Simulation summary

## Ti3SeO5 (P31m, trigonal)
LDA+U results
average volume per atom: 14.6 Å3/atom

## Ga2CdTe2Se2 (C2, monoclinic)
evGW0@r²SCAN results
theoretical VBM–CBM gap: 2.27 eV

## chalcopyrite SnCdP2 (I-42d, tetragonal)
r²SCAN+D3(BJ) results
average volume per atom: 25.1 Å3/atom

## PtPdH6 (R-3, rhombohedral)
hybrid DFT (HSE06) results
lowest zone-center optical phonon frequency (negative if imaginary): 148.9 cm-1

## AlPd3 (R-3m, rhombohedral)
SCAN results
theoretical VBM–CBM gap: 0.00 eV

## SrAu2Si2 (I4/mmm)
DFT (r2SCAN) results
average volume per atom: 19.8 Å3/atom
experiment: volume 19.36 Å³/atom (diffraction)

## Co2Al3 (P-3m1, trigonal)
AM05 results
elastic stiffness c33: 314.9 GPa
elastic stiffness c44: 83.30 GPa
Voigt-Reuss-Hill Poisson ratio ν_VRH: 0.258
longitudinal sound velocity v_l (polycrystalline): 7.291 km/s
polycrystalline transverse sound velocity: 4.163 km/s
θ_D from the mean sound velocity: 580.2 K

## scheelite WSrO4, [110] axis strained uniaxially by +1.5%
HISS results
theoretical minimum direct energy gap: 6.822 eV

## VCa2O3 (Immm, orthorhombic), [010] axis strained uniaxially by +1.6%
DFT (PBEsol) results
net magnetic moment μ: 0.00 Bohr magnetons per atom

## Pb4SrSeS4 (Imm2, orthorhombic)
DFT (PBEsol) results
formation energy: -0.88 eV atom⁻¹

## CaRhSiN (P4/nmm)
DFT (r2SCAN) results
electronic density of states near the Fermi level (within about 0.2 eV): 0.139 states/eV per atom

## GaV2ZrN (Cmcm, orthorhombic)
DFT (LDA) results
electronic density of states near the Fermi level (within about 0.4 eV): 0.767 states/eV per atom

## Ba2Rh2Si3Ge3 (C2), -0.75% uniaxial strain along [001]
DFT (PBEsol) results
electronic density of states near the Fermi level (within about 0.2 eV): 0.407 states/eV per atom
E(ε) − E(0): 0.445 meV per atom
axial stress under uniaxial loading (tensile positive): -0.932 GPa

## Al4NPAs2 (P-42m, tetragonal), +2% biaxial (001) strain at constant perpendicular cell length
TM results
E(ε) − E(0): 9.621 meV per atom
average in-plane stress (tensile positive): 4.111 GPa

## Ta2NbW3 (Cmmm)
DFT (r2SCAN) results
a: 3.224 Å
unit cell dimension b: 4.603 Å
lattice parameter c: 13.57 Å
mass density: 16.60 g/cm³
mean nearest-neighbour distance: 2.775 Å

## AuKRbP (Ama2, orthorhombic)
DFT (PBEsol) results
hole eff. mass (directional harmonic avg.): 1.627 m_0
polycrystalline shear modulus in the Voigt-Reuss-Hill approximation: 9.60 GPa
VRH-averaged elastic modulus E: 25.30 GPa
Voigt-Reuss-Hill Poisson ratio ν_VRH: 0.317
longitudinal sound velocity v_l (polycrystalline): 2.658 km/s

## InAl3PAsSb2 (Cm, monoclinic)
MACE-MPA-0 (machine-learned potential) results
longitudinal sound velocity v_l (polycrystalline): 4.776 km/s
polycrystalline transverse sound velocity: 2.554 km/s
θ_D from the mean sound velocity: 283.3 K

## NS (P21/c), at 3 GPa
rev-vdW-DF2 results
remark: doubtful: a label or description may not fit the structure that was computed
theoretical VBM–CBM gap: 1.48 eV

## CaLiAs (P63/mmc, hexagonal), same cell size and shape as LiSrAs
EV93 results
theoretical VBM–CBM gap: 1.37 eV

## Zn3BeSeTe3 (Pmm2, orthorhombic)
PET-MAD-S 1.6+D3(BJ) (machine-learned potential) results
average volume per atom: 24.9 Å3/atom

## BaGeF6 (R-3, rhombohedral)
DFT (LDA) results
mean high-frequency relative permittivity: 2.143
n_avg (long-wavelength limit, mean over directions): 1.464
birefringence Δn (n_e − n_o): 0.006

## RbAgSe (P63/mmc), on the lattice of KAgSe
hybrid DFT (HSE06) results
theoretical minimum direct energy gap: 1.227 eV

## AgAuCa2 (Fm-3m, cubic)
hybrid DFT (HSE06) results
theoretical VBM–CBM gap: 0.00 eV

## InCd2KSe2S2 (Fmm2, orthorhombic)
DFT (r2SCAN) results
static dielectric constant ε_0: 9.4